First-principles data

orthorhombic PdK2Se10 (Pbam, No. 55) | PBE | volume 32 Å³ per atom
orthorhombic NaBF4 | r2SCAN+D3 | volume 11 Å³ per atom; vs expt.: volume = 12.11 Å³/atom (diffraction)
B2 ScPt (Pm-3m) | LAK | volume 18 Å³ per atom; vs expt.: volume = 17.45 Å³/atom (diffraction)
monoclinic Ba2RbP5O15 (Pc, No. 7) | BEEF-vdW | volume 16 Å³ per atom; vs expt.: volume = 14.94 Å³/atom (173 K, diffraction)
B2 RuTi (Pm-3m, No. 221) | PBEsol | volume 14 Å³ per atom; vs expt.: volume = 14.47 Å³/atom (diffraction)
Os (P63/mmc) | rev-vdW-DF2 | volume 14 Å³ per atom; vs expt.: volume = 13.99 Å³/atom (diffraction)
monoclinic Nb2Cs3AsSe11 (Cc, No. 9) | r²SCAN | volume 33 Å³ per atom; vs expt.: volume = 31.08 Å³/atom (diffraction)
tetragonal Bi2O2Se (I4/mmm, No. 139) | HSE06 | volume 18 Å³ per atom; vs expt.: volume = 18.49 Å³/atom (diffraction)
1T-FeI2 | optB88-vdW | volume 31 Å³ per atom
LiBa4Ta3O12 (P63mc) | r²SCAN | volume 14 Å³ per atom; vs expt.: volume = 13.91 Å³/atom (diffraction)
C14 Fe2Sc | MACE-MPA-0 (a learned potential that was trained on PBE), at its own relaxed structure and not DFT's | volume 14 Å³ per atom; vs expt.: Fe2Sc (Fd-3m): volume = 14.53 Å³/atom (diffraction)
BaTe4O9 (C2/c) | PBEsol | volume 17 Å³ per atom; vs expt.: volume = 16.88 Å³/atom (293 K, diffraction)
cubic Ti4CdCu3O12 (Im-3, No. 204) | HSEsol | volume 10 Å³ per atom; vs expt.: volume = 10.09 Å³/atom (diffraction)
cotunnite-type PbBr2 (Pnma, No. 62) | r²SCAN | volume 32 Å³ per atom; vs expt.: volume = 30.32 Å³/atom (diffraction)
W10O29 (P2/m) | rev-vdW-DF2 | volume 14 Å³ per atom; vs expt.: volume = 13.67 Å³/atom (diffraction)
cubic AlAs | HSEsol | volume 23 Å³ per atom; vs expt.: volume = 22.67 Å³/atom (diffraction)
lacunar spinel V4GaS8 (F-43m, No. 216) | revPBE+D3 | volume 16 Å³ per atom; vs expt.: volume = 17.34 Å³/atom (diffraction)
orthorhombic HgCl2 (Pnma, No. 62) | r²SCAN | volume 28 Å³ per atom; vs expt.: volume = 27.37 Å³/atom (diffraction)
orthorhombic OsSb2 (Pnnm, No. 58) | r²SCAN | volume 22 Å³ per atom; vs expt.: volume = 21.24 Å³/atom (298 K, diffraction)
L21 FeCo2Ge | HSE06 | volume 12 Å³ per atom
InSb-I | r2SCAN+D3 | volume 35 Å³ per atom; vs expt.: volume = 33.85 Å³/atom (diffraction)
Bi12TiO20 (I23) | MS2 | volume 16 Å³ per atom; vs expt.: volume = 16.09 Å³/atom (293 K, diffraction)
geikielite (MgTiO3) (R-3) | PBEsol | volume 10 Å³ per atom; vs expt.: volume = 10.25 Å³/atom (diffraction)
corundum-type V2O3 (R-3c, No. 167) | PBEsol | volume 9 Å³ per atom; vs expt.: volume = 9.86 Å³/atom (diffraction)